Calculated properties

Al2Cu5Pt (No. 55) was studied in DFT-r2SCAN, where its cell volume per atom equals 12.6 Å³ per atom.
CuAsO4 (C2/c) was studied in DFT-PBEsol, where its cell volume per atom equals 13.6 Å³ per atom.
NaCl-type ZrS (treated as non-magnetic) was studied in DFT-r2SCAN, where its cell volume per atom equals 17.8 Å³ per atom. As measured, ZrS (P4/nmm) has a volume of 19.88 Å³/atom (diffraction).
Within r2SCAN+rVV10, InYTe2 (No. 166) is found to have a cell volume per atom of 33.2 Å³ per atom.